Calculated properties

MgAgAl in Imma
functional: r2SCAN
magnetic moment: 0.00 μB per atom

NaMg₂Pd₂Pt in P4/mmm
functional: r2SCAN
average volume per atom: 16.5 Å^3/atom

Na₅CaRh₂Ge₂ in P4mm
functional: r2SCAN, from the optical spectrum
free-carrier plasma energy: 3.44 eV

KGeF₃ in R3c
functional: PBEsol
ΔH_f: -2.44 eV/atom

TlIn₅S₈ in Cm
functional: r2SCAN
ΔH_f: -0.75 eV/atom

GeICl in P6₃mc
functional: HSE06
computed minimum direct band gap: 3.14 eV

ZrPH in P-6m2
functional: PBE
magnetic moment: 0.00 μB per atom

K₂Li₃InO₄ in P1̄, temperature: 300
functional: r2SCAN
lattice thermal conductivity along the most conductive direction at 300 K (BTE, r2SCAN): 1.99 W/(m·K)
κ_L (avg., isotopically pure, 300 K, r2SCAN-BTE): 1.64 W/(m·K)
r2SCAN BTE 4ph share of heat-carrying phonon scattering at T = 300 K: 20 %
phonon mean free path at 50% cumulative lattice thermal conductivity at 300 K (BTE, r2SCAN): 11.8 nm

CsRb₂(BH₄)₃ in Imm2
functional: r2SCAN
magnetic moment: 0.00 μB per atom

NbVO₅ in Cmcm
functional: r2SCAN
magnetic moment: 0.00 μB per atom

chalcopyrite CuInTe₂
functional: rev-vdW-DF2
average volume per atom: 30.7 Å^3/atom
lab value: volume 29.33 Å³/atom (diffraction)

LaMgAsI₂ in P2/m
functional: r2SCAN+rVV10
mean conduction-band effective mass parallel to the layers: 0.54 m₀

KCuSe in P6₃/mmc
functional: HSE06
computed electronic band gap: 1.35 eV

defect chalcopyrite ZnGa2Se4 in I-4
functional: r2SCAN
E_b (lowest exciton, electronic + ionic screening): 0.0201 eV
lowest-exciton radius r_exc including lattice polarization: 35.7 Å
relative reduction in the lowest exciton's binding energy due to phonon screening: 43 %
90th-percentile phonon energy weighted by contribution to ionic screening: 34 meV

InOI in Cmcm
functional: vdW-DF3-opt2
density: 5.55 g/cm^3
energy relative to competing phases: 44 meV per atom

Ti₃CSb in Cmcm
functional: PBEsol
magnetic moment: 0.00 μB per atom

CaNi₂Pt₃ in P6/mmm
functional: r2SCAN
degree of spin polarization of the current: 0.0 %
lowest intraband plasma frequency over all polarization directions: 3.15 eV
maximum directional plasma frequency ω_p,max: 3.97 eV
electron mean free path–resistivity product λρ_0: 15.4 10⁻¹⁶ Ω m²
best-axis ρλ product: 14.0 10⁻¹⁶ Ω m²
resistivity–mean free path product along the least favorable axis: 19.0 10⁻¹⁶ Ω m²

Ca3GeN in Pm-3m
functional: r2SCAN
density: 3.12 g/cm^3
energy relative to competing phases: -2 meV per atom
cohesive energy: 3.85 eV/atom
total DOS at the Fermi energy: 0.59 per eV per atom

RaAg₂S₂ in P3̄m1
functional: r2SCAN
ΔH_f: -0.97 eV/atom

MoAl₁₁ in P3̄1m
functional: a learned potential, at 300 K with vibrations, on a structure that the potential relaxed and DFT didn't
MLIP atomic volume at 300 K with phonon contributions: 16.05 Å^3/atom

TlTe in Fm-3m
functional: PBEsol with the coupling to phonons
γ: 4.00 mJ/(mol K²)

CuZnSb in F-43m
functional: r2SCAN
logarithmic average phonon frequency ω_log in r2SCAN: 9.3 meV
London magnetic penetration depth of the defect-free crystal from r2SCAN: 40 nm
intrinsic coherence length ξ_0 from r²SCAN: 3473 nm
r2SCAN-calculated λ × mean-squared phonon energy: 63 meV²

ordered LiHg₀.₅Cd₀.₅Sb in P4̄m2
functional: r2SCANh
magnetic moment: 0.00 μB per atom

LiBeSb in F4̄3m
functional: PBEsol
ΔH_f: -0.28 eV/atom